Computed values

formula & symmetry & case & functional & remark & result & lab value \\
\hline
tetragonal RhZrHf$_{2}$ & P4/mmm & uniaxial strain ∥ [110]: +0.8% & r2SCAN meta-GGA & without LO-TO splitting & highest optical phonon frequency at Γ 185 1/cm & - \\
tetragonal Co$_{2}$STe & P$\bar{4}$m2 & - & r2SCAN meta-GGA & - & average volume per atom 17.5 A^3/atom & - \\
orthorhombic InS & Pnnm & - & rev-vdW-DF2 & - & average volume per atom 23.7 A^3/atom & volume = 23.29 Å³/atom (diffraction) \\
L12 AlCu3 & Pm-3m & - & AM05+SOC & - & theoretical bandgap 0.00 eV & - \\